When Sc2GeHfO7 in Cm is calculated with DFT-r2SCAN, the formation energy is -3.3 eV per atom. When a freestanding sheet of GeBiSbTe₄ is calculated with DFT (LDA) (remark: doubtful), the E_vac − E_VBM is 5.4 eV. We ran WC on cubic Mg₃AsH₃ in Pm3̄m and found that its CBM effective mass is 0.25 m0. We ran DFT-PBEsol on rutile tungsten(IV) oxide in P4₂/mnm and found that its mass per unit volume is 10.87 g/cc, its mean NN distance is 1.967 Å, its length of lattice vector a is 4.963 Å, its unit-cell edge length c is 2.678 Å and its average of the 6 shortest interatomic distances from the W site is 2.017 Å. Experimentally, WO2 (monoclinic, P21/c) has a density of 10.82 g/cm³ (X-ray density). We ran DFT-PBE on monoclinic NaLiIr₂O₄ in P2/m (+2.4% biaxial strain in (010), no Poisson relaxation) and found that its E_strain is 9.495 meV per atom and its average in-plane stress (σ_xx + σ_yy)/2 (tensile > 0) is 5.796 GPa. When cubic CoNi in Fd3̄m is calculated with DFT (LDA), the electronic density of states near the Fermi level (within about 0.4 eV) is 1.188 states/eV per atom, the electron spin polarization in an energy window around E_F is -64.55 % and the max. atomic spin moment m_s is 1.639 μB. As measured, CoNi (Fm-3m) has an ordered moment of 1.8 μB (for Co, neutron diffraction). When monoclinic Mg₄Zn₃O₇ in C2/m (C2/m chemical order, 43% hetero-pairs) is calculated with rigid-ion Morse (force field), the ΔE vs. Cm order is -0.318 meV per atom. We ran DFT-PBE on orthorhombic AgCuAl in Imm2 (using the NiCuAl cell parameters) and found that its electronic density of states near the Fermi level (within about 0.2 eV) is 0.207 states/eV per atom and its mean carrier speed at the Fermi energy is 11.77 10⁵ m/s. When monoclinic Al₅InN₄As₂ in Cm (uniaxially strained by +1.2% along [001]) is calculated with DFT-PBEsol, the electronic density of states near the Fermi level (within about 0.4 eV) is 0.048 states/eV per atom, the E_strain is 0.514 meV per atom and the σ (uniaxial, tension positive) is 0.922 GPa. When TiN (titanium(III) nitride) (+1.5% biaxial strain in (110), no Poisson relaxation) is calculated with GFN1-xTB (tight binding) (remark: without LO-TO splitting), the top zone-centre optical mode is 263 cm-1. When tetragonal Fe₄CoNi₃ in I4/mmm is calculated with SevenNet-0 (machine-learned potential), the second-order elastic constant C44 is 82.07 GPa. When Ge5SiN8 in I-4 is calculated with PET-OMAD-S+D3(BJ) (machine-learned potential), the bulk modulus B is 204 GPa. We ran DFT-PBEsol on a freestanding sheet of Sn₄S₃Se (under an in-plane biaxial strain of +0.75%) and found that its mean NN distance is 2.622 Å, its out-of-plane distance between the outermost atoms is 8.286 Å, its shortest Sn–neighbor distance in the first coordination shell is 2.578 Å and its longest Sn–X distance (X = first-shell neighbor) is 3.084 Å. When trigonal Ti₂Se in P3̄m1 is calculated with DFT-PBE (remark: doubtful), the electronic density of states near the Fermi level (within about 0.2 eV) is 0.446 states/eV per atom. We ran DFT-PBE on MgCdZn2O4 in Amm2 (-1.2% biaxial strain in the (001) plane) and found that its CBM effective mass is 0.18 m0. We ran DFT-PBE on Mo5Si3 in P63/mcm and found that its formation energy is -0.3 eV per atom. Experiment gives Mo5Si3 (tetragonal, I4/mcm) a formation enthalpy of -310.2 kJ/mol. When trigonal MnFe₂ in P3̄m1 is calculated with PET-OMat-S (machine-learned potential), the bulk modulus B is 67 GPa. We ran LDA+U on tetragonal ZnSnO₂ in P4mm and found that its CBM effective mass is 0.34 m0. When Fe4Co5Ni in P4/mmm is calculated with EAM (force field), the Hill shear modulus is 59.64 GPa, the isotropic Young's modulus in the Voigt–Reuss–Hill (VRH) scheme is 161.1 GPa, the second-order elastic constant C11 is 203.2 GPa, the second-order elastic constant C12 is 167.7 GPa, the second-order elastic constant C13 is 167.4 GPa and the second-order elastic constant C33 is 202.4 GPa. When orthorhombic In₃GaSe₄ in Cmmm is calculated with PET-MAD-S 1.6 (machine-learned potential), the formation energy is -0.5 eV per atom. We ran DFT-r2SCAN on monoclinic Pb₈Se₇Te in C2/m ((100) in-plane biaxial strain of -1%) and found that its length of lattice vector a is 15.37 Å, its length of lattice vector b is 8.710 Å, its unit-cell edge length c is 7.550 Å, its mass per unit volume is 8.131 g/cc, its mean NN distance is 3.083 Å and its shortest Te–neighbor distance in the first coordination shell is 3.185 Å. When cubic Fe₅Co₃ in Im3̄m ((001) in-plane biaxial strain of +1.6%) is calculated with EAM (force field), the V/N is 12 Å³/atom. We ran PBE+D3(BJ) on defect chalcopyrite zinc selenogallate in I4̄ and found that its V/N is 24 Å³/atom. We ran DFT-PBEsol on rock-salt zirconium(IV) carbide in Fm3̄m and found that its electronic density of states near the Fermi level (within about 0.2 eV) is 0.153 states/eV per atom and its mean carrier speed at the Fermi energy is 5.589 10⁵ m/s. We ran Tersoff (force field) on 21R-carborundum and found that its V/N is 10 Å³/atom. When SiC (P3m1) is measured, the volume is 10.34 Å³/atom (diffraction). We ran RPBE on orthorhombic FeCoNi₂B₂ in Fmm2 (uniaxially strained by +2.4% along [010]) and found that its magnetic moment per atom is 0.6 Bohr magnetons per atom. We ran DFT-PBE on orthorhombic Ga₄AlP₅ in Imm2 ((001) in-plane biaxial strain of -1.2%) and found that its V/N is 21 Å³/atom. We ran DFT-PBEsol on orthorhombic Nb₃TaO₈ in C222 (under +0.75% shear between [100] and [001]) and found that its electronic density of states near the Fermi level (within about 0.4 eV) is 0.205 states/eV per atom, its E_strain is 0.084 meV per atom and its σ_shear is 1.151 GPa. When orthorhombic KRbAu₂O₄ in Amm2 is calculated with MACE-MPA-0+D3(BJ) (machine-learned potential) (remark: doubtful: it relaxed to a cell whose proportions differ from the given one's by over 8%), the V/N is 20 Å³/atom. When alpha-tungstia in P4/ncc is calculated with DFT-PBE (remark: doubtful), the hole conductivity effective mass (directional harmonic mean) is 2.326 m0. We ran MACE-MPA-0 (machine-learned potential) on monoclinic HfNbO₄ in Pc (remark: without LO-TO splitting) and found that its top zone-centre optical mode is 630 cm-1. When monoclinic AuAsP₂S₇ in C2 is calculated with DFT-PBEsol, the CBM effective mass is 0.48 m0.